* orthorhombic In4PAsSb2 (space group Amm2, orthorhombic): r2SCAN+rVV10 (remark: doubtful: it includes the strain energy of another functional's geometry) ΔEf -0.24 eV atom⁻¹
* orthorhombic titanium vanadium oxide (TiVO4) (space group Imm2, orthorhombic), (010) surface plane, film 3.8 angstroms in thickness: LDA+U (remark: doubtful: it includes the strain energy of another functional's geometry) surface formation energy 0.75 J/m²
* tetragonal CoPtNi2 intermetallic (space group P4/mmm, tetragonal), Ni_Pt⁰ defect, 32 atoms per supercell: r2SCAN+rVV10 electronic DOS in a window of about ±0.4 eV centered on the Fermi energy 0.901 states/eV per atom, spin polarisation near the Fermi level -70.46 %, total spin moment ms of the cell 32.87 Bohr magnetons, largest single-site spin moment (m_max) 2.111 Bohr magnetons
* AgCuIn2Se4 (space group I-42m): r2SCAN+D3(BJ) computed band gap 0.00 eV [experiment: AgCuIn2Se4 (alloy, I-42d): band gap 1.14 eV (film, optical absorption)]